Compound & Symmetry & System & Method & Result & lab value \\
\hline
(010) orthorhombic MgGeN$_2$ surface & - & - & r2SCAN & E$_{surf}$ 1.9 J/m^2 & - \\
monoclinic double perovskite Sr$_2$CaMoO$_6$ & - & - & HSE06, on r2SCAN's cells & pressure coefficient of the HSE06 band gap 13.6 meV per GPa; HSE06 band gap volume deformation potential -1.71 eV & - \\
LaBO3 & Pnma & - & HSE06 & calculated E$_{gap}$ 6.7 eV & - \\
murdochite-type Ni$_6$MnO$_8$ & - & - & r2SCAN+U & largest local moment 2.66 μB; magnetisation μ$_{0M}$ 0.24 T; FM stabilisation energy against the most favourable competing order -93 meV per magnetic atom & - \\
Ni$_3$Ir$_8$ & C2/m & - & r2SCAN & E$_{form}$ 0.0 eV/atom & - \\
CaMo6Se8 & R-3 & - & r2SCAN & volume 21 Å3/atom & - \\
Al$_4$(P$_2$S$_6$)$_3$ & C2 & - & r2SCAN+rVV10 & E$_{form}$ -0.6 eV/atom & - \\
CaV$_4$O$_9$ & P4/n & - & HSE06 & total magnetic moment per atom 0.0 μB/atom & - \\
Co$_3$Ni & Pm-3m & - & r2SCAN+rVV10 & total magnetic moment per atom 1.6 μB/atom & - \\
SrNbO3 & Pnma & (121) surface & r2SCAN & vacuum work function 2.6 eV & - \\
Na$_3$Ca$_3$AlAs$_4$ & P6$_3$mc & - & HSE06 & volume 25 Å3/atom & volume = 25.07 Å³/atom (diffraction) \\
Fe$_3$Ir$_2$ & I4/mmm & - & r2SCAN & spin-spiral stabilization energy relative to the most stable collinear configuration 0.0 meV per magnetic atom; twist rate of the spin spiral 0 ° per nm; deviation from collinearity of the nearest mutually rotated spins in the spin spiral 0.00 degrees; fractional lowering of the spin-twist energy by competing exchange 30 % & - \\